Formula, Symmetry, experiment, Theory, Remark, Energy of formation [eV per atom]
Al5CdGa5O16, Cm, -, r2SCAN+D3(BJ), -, -2.59
Hf8Sn, I4/mmm, -, SCAN+rVV10, doubtful: it includes the strain energy of another functional's geometry, -0.13
silicon ditelluride, P41212, -, PET-MAD-S 1.6+D3(BJ) (machine-learned potential), -, -0.03
C3N2Zr6, C2/m, -, SG4, doubtful: it includes the strain energy of another functional's geometry, -1.30
Mg6STe3Se2, C2/m, -, DFT (PBEsol), -, -1.04
Ge2PtZr2, C2/m, -, r2SCAN meta-GGA, -, -0.95
Al3Co2, R-3m, -, MS-B86bl, doubtful: it includes the strain energy of another functional's geometry, -0.21
Ir2Ti3Zn3, P-62m, -, MACE-MPA-0 (machine-learned potential), -, -0.49
Br5ClCsInPb, P1, -, DFT (PBEsol), -, -1.26
CuLuSi, P63/mmc, -, N12, doubtful: it includes the strain energy of another functional's geometry, -0.73
CoGaZr, P-62m, -, DFT-LDA, doubtful: it includes the strain energy of another functional's geometry, -0.65
zirconium dodecaboride, Fm-3m, -, DFT (PBEsol), -, -0.23
CaCl2I2Rb2, I4/mmm, -, DFT (PBEsol), -, -2.01
N4TiV2Zr, R3m, -, HSE06 hybrid DFT, -, -1.37
AlBi4GaIn4P2, C222, -, PBEsol+D3, doubtful: it includes the strain energy of another functional's geometry, 0.02
MgSe4SiTl2, I-42m, -, DFT (PBEsol), -, -0.64
Ba4Sr2Ca3, C2/m, -, MS1, doubtful: it includes the strain energy of another functional's geometry, 0.03
Al2As3B4PSb2, Cm, -, HSE06 hybrid DFT, -, -0.01
Sc4Ir2Rh, R-3m, -, DFT-LDA, doubtful: it includes the strain energy of another functional's geometry, -0.92
ClHOSr, P63mc, -, SevenNet-0 (machine-learned potential), -, -2.20
In2IrO6, P42/mnm, -, r2SCAN meta-GGA, -, -1.28
GeHf2O16SiTi4, Immm, -, SevenNet-0 (machine-learned potential), -, -2.91
As3Cd4Na4P, P-43m, -, DFT (PBEsol), -, -0.31
Co3Mn2Rh3Ti8, I4/mmm, -, MS0, doubtful: it includes the strain energy of another functional's geometry, -0.67
IrMo, Pmma, -, LAK, doubtful: it includes the strain energy of another functional's geometry, -0.33
CoFe2Ni2, R-3m, -, PET-OMat-S (machine-learned potential), -, 0.01
hexagonal barium titanium oxide, P63/mmc, "BaTiO3 (P4mm): formation enthalpy -1660 kJ/mol, or -3.441 eV/atom (298 K, Barin's thermochemical tables)", HSE06 hybrid DFT, doubtful: it includes the strain energy of another functional's geometry, -3.23
AgAl3Ti2, P3m1, -, PET-OMat-S (machine-learned potential), -, -0.11
Ba2Bi2Mg, Ibam, -, HSE06 hybrid DFT, -, -0.99
niobium(IV) sulfide, P-6m2, NbS2 (phase not stated): formation enthalpy -356 kJ/mol (298.15 K), DFT-LDA, -, -1.26
Ca2GeP2, Cmc21, -, MACE-MPA-0 (machine-learned potential), -, -0.82
MoRuGe4, P21/m, -, PET-MAD-S 1.6 (machine-learned potential), -, -0.07